| Crystal | Space group | Case | Functional | Remark | Highest Γ-point phonon frequency [cm^-1] | measured |
|---|---|---|---|---|---|---|
| hexagonal BaGa₅ intermetallic | P6/mmm | - | GGA-PBEsol | without LO-TO splitting | 172 | - |
| tetragonal LaOBr | P4/nmm | - | GGA-PBEsol | without LO-TO splitting | 445 | - |
| CdSiP2 | I-42d | -1.5% biaxial strain in the (001) plane | r²SCAN | without LO-TO splitting | 486 | - |
| tetragonal Al₅P₂As₃ | I-4m2 | - | PET-OMat-S (machine-learned potential) | without LO-TO splitting | 438 | - |
| Si4C3Ge | Pmm2 | at 6 GPa | SevenNet-0 (machine-learned potential) | without LO-TO splitting | 743 | - |
| tetragonal silver aluminum sulfide (AgAlS₂) | P-4m2 | - | MACE-MPA-0+D3(BJ) (machine-learned potential) | without LO-TO splitting | 467 | - |
| W4S5Se3 | P3m1 | - | rVV10 | without LO-TO splitting | 409 | - |
| rhombohedral Ga₅AlP₂As₄ | R3 | +3.6% uniaxial strain parallel to [1-100] | SevenNet-0 (machine-learned potential) | without LO-TO splitting | 364 | - |
| rhombohedral CdGaSbSe | R3m | - | PET-OMAD-S (machine-learned potential) | without LO-TO splitting | 220 | - |
| tetragonal cesium lithium iodide (CsLiI₂) | P4/nmm | - | r²SCAN | without LO-TO splitting | 321 | - |
| monoclinic indium oxide (In₂O₃) | C2/m | -1.5% uniaxial strain parallel to [100] | PET-OMAD-S (machine-learned potential) | without LO-TO splitting | 646 | unstrained In2O3 (cubic bixbyite, Ia-3): highest zone-centre phonon = 636.2 cm⁻¹ (single crystal, 10 K, Raman spectroscopy) |
| monoclinic Ca₂N₂S | C2/c | - | r²SCAN | without LO-TO splitting | 1584 | - |
| rhombohedral ZnIn₄As₄S | R3m | using the ZnIn₄P₄S cell parameters | PET-OMat-S (machine-learned potential) | without LO-TO splitting | 318 | - |
| tetragonal In₃P₂Sb | P-4m2 | - | PET-MAD-S 1.6+D3(BJ) (machine-learned potential) | without LO-TO splitting | 321 | In3P2Sb (alloy, F-43m): highest zone-centre phonon = 295 cm⁻¹ (film, room-temperature Raman scattering) |
| 1T-TiS₂ | - | +1.2% shear deformation between [1-100] and [11-20] | rVV10 | without LO-TO splitting | 349 | - |
| monoclinic Pb₄Cd₂S₃Se₃ | C2/m | +0.75% uniaxial strain parallel to [010] | PET-OMat-S (machine-learned potential) | without LO-TO splitting | 198 | - |
| rhombohedral FeCo₄ intermetallic | R-3m | - | r²SCAN | without LO-TO splitting | 309 | - |
| tetragonal Y₄MoAl₃ intermetallic | I4/mmm | - | GGA-PBEsol | without LO-TO splitting | 269 | - |
| rhombohedral Pb₄SSe₂Te | R3m | - | SevenNet-l3i5 (machine-learned potential) | without LO-TO splitting | 195 | - |
| orthorhombic Ni₂AgAl₃ intermetallic | Cmmm | - | HSE | without LO-TO splitting | 344 | - |
| Sr2FeO2F2 | I4/mmm | - | GGA-PBEsol | without LO-TO splitting | 480 | - |
| LaZnInGa2 | Imm2 | - | GGA-PBEsol | without LO-TO splitting | 246 | - |
| YScCu2O2Te2 | P4mm | on the lattice of YScCu2O2Se2 | r²SCAN+D3(BJ)-ATM | without LO-TO splitting | 564 | - |
| monoclinic Cu₂ZnIn₂Se₄S | Cm | - | GGA-PBEsol | without LO-TO splitting | 313 | - |
| orthorhombic V₅Al intermetallic | Cmmm | at p = 5 GPa | HSE | without LO-TO splitting | 406 | - |
| MgCaZn3O5 | Imm2 | - | SevenNet-l3i5 (machine-learned potential) | without LO-TO splitting | 558 | - |
| tetragonal Na₂GeN₂ | I4/mmm | - | CHGNet 0.3.0 (machine-learned potential) | without LO-TO splitting | 836 | - |
| IrAg2Cu3 | P2/m | - | r²SCAN | without LO-TO splitting | 232 | - |
| orthorhombic hafnium nickel silicide (HfNiSi₂) | Pmn2₁ | - | GGA-PBEsol | without LO-TO splitting | 413 | - |
| trigonal PdAg₂ intermetallic | P-3m1 | using the PdZn₂ cell parameters | HSE | without LO-TO splitting | 249 | - |
| Al4Pt2GaGe | P-6m2 | - | SevenNet-l3i5 (machine-learned potential) | without LO-TO splitting | 391 | - |
| Sc2SnSi3O11 | P1 | on the lattice of Al2SnSi3O11 | r²SCAN+D3(BJ) | without LO-TO splitting | 1112 | - |